Crystal	Symmetry	Case	Method	Volume [A^3/atom]	measured
hexagonal Co$_{3}$CuHf$_{2}$	P6$_{3}$/mmc	-	r2SCAN	13.9	-
tetragonal In$_{3}$Y$_{6}$O$_{2}$	I4/mmm	biaxially strained by +0.8% in the (001) plane	r2SCAN	24.8	-
BaZrPd2Sb2	P-3m1	-	MACE-MPA-0 (machine-learned potential)	25.2	-
cubic CoV	Pm-3m	-1.5% uniaxial strain parallel to [111]	MEAM (force field)	11.3	-
monoclinic C$_{10}$Br$_{8}$	P2$_{1}$/c	-	PBEsol+D3(BJ)	19.0	C10Br8 (Pbcn): volume = 20.44 Å³/atom (100 K, diffraction)
monoclinic Au$_{3}$Ag$_{5}$	P2/m	-	MACE-MPA-0 (machine-learned potential)	18.0	-
RbLiGeF6	P312	-	r2SCAN	15.3	-
hexagonal Rh$_{3}$CaGe$_{2}$	P6/mmm	-	HSE06	17.0	-
monoclinic C$_{6}$F$_{4}$I$_{2}$	P2$_{1}$/c	biaxially strained by -1% in the (001) plane	HSE06+D3	18.6	unstrained C6F4I2 (P21/c): volume = 17.39 Å³/atom (180 K, diffraction)
rhombohedral MgCaLi$_{2}$F$_{6}$	R3	-	PBEsol	11.1	-
monoclinic C$_{20}$H$_{14}$N$_{2}$S$_{6}$	P2$_{1}$/c	1.5 GPa	r²SCAN+D3(BJ)	10.7	C20H14N2S6 (P21/c) at ambient pressure: volume = 12.11 Å³/atom (271 K, diffraction)
Pt4Co4Ga	I4/mmm	-	PBEsol	13.0	-
WC	Fm-3m	-	MS1	10.3	WC (P-6m2): volume = 10.38 Å³/atom (300 K, diffraction)
NbCo	R-3m	-	PBEsol	14.0	-
tetragonal PdPt$_{9}$Mg$_{2}$	P4/mmm	-	PET-OMat-S (machine-learned potential)	15.5	-
ZrTiO4	Pmmm	-	SevenNet-0 (machine-learned potential)	12.1	-
trigonal GeSi$_{5}$	P-3m1	-	LAK	20.9	-
monoclinic Ga$_{4}$TeSe$_{3}$	Cm	+2.4% uniaxial strain parallel to [010]	PET-OMat-S+D3(BJ) (machine-learned potential)	26.3	-
tetragonal Ir$_{3}$MoHf$_{4}$	I4/mmm	-	r2SCAN	17.4	-
Zr$_{2}$La$_{2}$O$_{7}$ pyrochlore	-	-	HSE06	14.2	volume = 14.35 Å³/atom (diffraction)
rhombohedral CoGaInScO$_{6}$	R3	-	PET-OMat-S (machine-learned potential)	10.9	-
monoclinic WO$_{2}$	C2/c	-	r²SCAN+D3(BJ)	11.1	WO2 (P21/c): volume = 11.09 Å³/atom (diffraction)
monoclinic Sb$_{2}$STe$_{2}$	Cm	1.5 GPa	PET-OMAD-S+D3(BJ) (machine-learned potential)	25.4	-
C2H6IBi	Pbca	-	HSE06+D3	15.7	-
monoclinic Sn$_{4}$S$_{2}$OSe$_{3}$Te$_{2}$	Pm	biaxially strained by +1.6% in the (001) plane	r²SCAN+rVV10	25.9	-
orthorhombic Al$_{5}$Ru$_{6}$Ti	Cmmm	-	PET-OMat-S (machine-learned potential)	13.8	-
CrV2MoN4	P-3m1	+1% biaxial strain in the (0001) plane	PET-OMAD-S (machine-learned potential)	8.7	-
orthorhombic C$_{2}$Si$_{3}$	Imma	-	r2SCAN	12.3	-
trigonal Ba$_{3}$P$_{2}$O$_{2}$Se$_{6}$	P-3m1	-	PBEsol	26.7	-
monoclinic Fe$_{2}$CuSe$_{4}$	C2/m	-	PBEsol	16.2	-
orthorhombic Sn$_{2}$CdPbTeSe$_{3}$	Pmmm	-	PBEsol	27.0	-
triclinic C$_{6}$H$_{6}$Cl$_{2}$N$_{2}$O	P-1	-	HSE06+D3	11.5	-